Computed values

r²SCAN run on Ba2IrS6Sr2 (space group R32, rhombohedral) finished: ΔE_mix vs. R-3c Ba4IrS6 and R-3c Sr4IrS6 = 14.70 meV/atom
HSE06 run on Al4Pt2Ru (space group R-3m, rhombohedral), (0001)-oriented surface, 13.7 Å thick finished: density of states N(E) averaged over approximately E_F ± 0.2 eV = 0.327 states/eV per atom
PBEsol run on CoK4P2 (space group R-3m, rhombohedral) finished: V/N = 32.3 Å3/atom
PET-OMAD-S+D3(BJ) (machine-learned potential) run on NbO10V3 (space group Pm, monoclinic) finished: V/N = 12.4 Å3/atom
rev-vdW-DF2 run on C5Hf3NbV (space group Imm2, orthorhombic), (010)-oriented surface, 4.5 Å thick (remark: doubtful) finished: density of states N(E) averaged over approximately E_F ± 0.2 eV = 0.441 states/eV per atom
r²SCAN run on AgZn5 (space group P-62m, hexagonal), neutral interstitial B atom, 36-site supercell finished: maximum displacement of a host atom from its unrelaxed position = 0.294 Å
HSE06+D3 run on S4TiZr (space group P2/m, monoclinic), freestanding sheet, 2-layer-thick film finished: nearest-neighbor distance averaged over all atoms = 2.448 Å, thickness excluding van der Waals radii = 8.856 Å, mean layer spacing = 5.973 Å
r²SCANh run on W3MoS6Te2 (space group P-6m2) finished: calculated maximum gap around the Fermi energy = 0.203 eV, calculated ε(lowest unoccupied) − ε(highest occupied) = 0.203 eV
PBEsol run on Y3Rh2NiIn3 (space group P-62m), (10-10) surface, 12.8 Å film finished: density of states N(E) averaged over approximately E_F ± 0.2 eV = 0.674 states/eV per atom
vdW-DF3-opt2 run on C2Y3 (space group R-3m, rhombohedral), (11-20)-oriented surface, 5.4 Å thick (remark: doubtful: it includes the strain energy of another functional's geometry) finished: surface formation energy = 1.63 J m⁻²
PBEsol run on B2Fe2NbTa (space group Amm2, orthorhombic), Co-for-Fe substitution (next to 1 B, 4 Fe, 1 Nb and 4 Ta), 1 out of 10 finished: density of states N(E) averaged over approximately E_F ± 0.4 eV = 0.452 states/eV per atom, DOS spin polarization near E_F = -20.19 %, total magnetization of the cell = 18.94 μB, highest spin magnetic moment among all atomic sites = 2.171 μB
r²SCAN+D3(BJ) run on Ge3Hf3Ti2 (space group P6_3/mcm, hexagonal), Bi-for-Ge substitution, 1 out of 12 finished: density of states N(E) averaged over approximately E_F ± 0.4 eV = 0.533 states/eV per atom
r²SCAN+rVV10 run on C4Ta3Ti3V2 (space group P3m1, trigonal), Mo-for-Ta substitution (site 2 of 3), 1 out of 12 finished: density of states N(E) averaged over approximately E_F ± 0.4 eV = 0.554 states/eV per atom, DOS spin polarization near E_F = 23.92 %, total magnetization of the cell = 15.14 μB, highest spin magnetic moment among all atomic sites = 1.971 μB
r²SCAN run on Li3SrNb4O12 (space group Im-3), neutral O vacancy, 40-atom cell, from the pure elements finished: defect formation enthalpy ΔH_f = 6.53 eV
LDA run on Mg4NiRh (space group I422, tetragonal), neutral missing Mg atom, vs. pure elements, 24 atoms/cell (remark: doubtful: it includes the strain energy of another functional's geometry) finished: defect formation enthalpy ΔH_f = 2.25 eV
r²SCAN+SOC run on Ca2Cu4GeSi (space group P-3m1, trigonal), Pd-for-Cu substitution (next to 3 Cu and 3 Si), 1 out of 16 finished: density of states N(E) averaged over approximately E_F ± 0.4 eV = 0.352 states/eV per atom
HSE06 run on tungsten diboride (space group R-3m, rhombohedral), (11-20)-oriented surface, 11.7 Å thick finished: calculated electronic band gap = 0.00 eV [expt.: bulk WB2 (P63/mmc): band gap 0 eV (metallic, no gap)]
r²SCAN run on Sc3P (space group Pnma), Mg substituting for Sc (3-fold site), 1 in 24 (remark: doubtful: a label or description may not fit the structure that was computed) finished: avg. dopant–NN distance (3 neighbors) = 2.820 Å
r²SCAN+D3(BJ) run on LaO6Sr2Ta (space group P2_1/c, monoclinic), Ca-for-La substitution, 1 out of 4 finished: substitution energy E_sub = 3.18 eV
rVV10 run on Bi3Ga2SbTe9 (space group Cm, monoclinic), freestanding sheet, 1-layer-thick film finished: calculated direct band gap = 0.451 eV
LDA run on NiSe (space group P63/m), (0001) surface, 5.6 Å film finished: density of states N(E) averaged over approximately E_F ± 0.2 eV = 1.125 states/eV per atom
r²SCAN run on indium(III) antimonide (space group Cmcm, orthorhombic), Ga-for-In substitution (site 1 of 2), doped with 16.7% gallium finished: a-axis lattice constant = 6.008 Å, unit-cell parameter b = 6.121 Å, c lattice constant = 18.33 Å, avg. dopant–NN distance (8 neighbors) = 3.223 Å, relative change in volume per atom = -2.243 %
r²SCAN+SOC run on C2GeTi4Zn (space group P-6m2, hexagonal), N-for-C substitution, 1 out of 8 finished: density of states N(E) averaged over approximately E_F ± 0.4 eV = 0.451 states/eV per atom
MEAM (force field) run on Cu4Pd (space group C2/m, monoclinic), (010)-oriented surface, 3.7 Å thick finished: surface formation energy = 1.42 J m⁻²